First-principles data

HSE06 gives Ta6C5 in No. 12 (+2% biaxial (001) strain at constant perpendicular cell length) a calculated band gap of 0.00 eV.
HSE06 predicts that V3In in Pm-3n has a net magnetic moment of 0.51 μB per atom.
PET-MAD-S 1.6 (machine-learned potential) predicts that Sr2AlVO6 in No. 225 (remark: without LO-TO splitting) has a highest zone-center phonon frequency of 813 cm⁻¹.
r2SCAN+rVV10 predicts that NiCu3 in No. 65 has a density of states within about 0.2 eV of the Fermi level of 0.505 states/eV per atom, a mean Fermi velocity of 4.964 10⁵ m/s, a Drude plasma energy (mean over directions) of 6.148 eV, a resistivity times mean free path, ρλ (mean over directions) of 7.945 10⁻¹⁶ Ω m² and an energy relative to the I4/mmm structure of -5.06 meV/atom.
EV93 gives In2TeS4 in No. 87 a mean electronic relative permittivity of 6.655 and a long-wavelength refractive index (mean over directions) of 2.580.
HSE06 gives PbTaF6 in No. 148 a lowest optical phonon at the zone centre (negative if imaginary) of 35.48 cm⁻¹.
PBEsol gives LaCdSi2 in No. 164 (remark: without LO-TO splitting) a highest zone-center phonon frequency of 294 cm⁻¹.
TASK gives In4GaAl3P8 in No. 115 a calculated band gap of 2.30 eV.
r2SCAN+SOC gives Pb3GeSe4 in No. 123 (remark: doubtful: the gap is so narrow that the bands may be crossed or inverted) a calculated smallest direct gap of 0.016 eV.
HSE06 gives Co2HfSi2 in I4/mmm (+1.5% biaxial strain in the (100) plane) a density of states within about 0.2 eV of the Fermi level of 0.290 states/eV per atom, an energy relative to the unstrained cell of 6.780 meV/atom and a mean in-plane stress, positive in tension of 5.612 GPa.
BEEF-vdW predicts that La2Ru3Pt in No. 166 has a volume of 19.6 Å³ per atom.
r²SCAN predicts that TiCu4Al3 in No. 139 has a lowest optical phonon at the zone centre (negative if imaginary) of 118.1 cm⁻¹.
r²SCAN predicts that ScNaTe2 in R3m (on the lattice of ScAgTe2) has a calculated band gap of 1.36 eV. Experiment gives unstrained ScNaTe2 (R-3m) a band gap of 1.2 eV (powder, optical absorption).
PBEsol predicts that Li5Cd4 in No. 164 has a lowest optical phonon at the zone centre (negative if imaginary) of 46.85 cm⁻¹, a resistivity from phonons at 300 K (in the basal plane) of 10.77 μΩ cm, a resistivity from phonons at 300 K (along c) of 16.25 μΩ cm, an electron-phonon coupling constant λ of 0.443 and an electrons' mean free path at 300 K of 9.634 nm.
B3LYP predicts that NaSbTe2 in No. 99 (remark: doubtful) has a calculated smallest direct gap of 0.797 eV. Experiment gives NaSbTe2 (alloy, Fm-3m) a band gap of 0.47 eV.
HSE06 predicts that Nb8Ir in No. 139 has a density of states within about 0.2 eV of the Fermi level of 0.703 states/eV per atom.
r²SCAN predicts that NaSr2LaS4 in No. 10 has a lowest optical phonon at the zone centre (negative if imaginary) of 76.96 cm⁻¹.
r²SCAN gives Li6S2Se in No. 139 a lowest optical phonon at the zone centre (negative if imaginary) of 122.0 cm⁻¹.
r²SCAN predicts that IrSn2 in I4/mcm has a volume of 19.9 Å³ per atom. In the lab, IrSn2 (Fm-3m) shows a volume of 21.22 Å³/atom (diffraction).
DD-RSH-CAM predicts that Cs2ZnSnCl6 in Fm-3m has a calculated band gap of 3.63 eV.
PBEsol gives Ti3Cd in No. 194 a density of states within about 0.2 eV of the Fermi level of 1.598 states/eV per atom.
vdW-DF3-opt1 gives Sc3RhZn2 in No. 123 a formation energy of -0.62 eV per atom.
r2SCAN+SOC predicts that Ag3Cl2At in No. 44 has a hole mass (harmonic mean over directions) of 0.546 m_e.
LDA predicts that Sr2Au2BiSb in No. 115 (remark: doubtful: it includes the strain energy of another functional's geometry) has an energy of mixing from SrAuBi and SrAuSb in the F-43m structure of 1.534 meV/atom.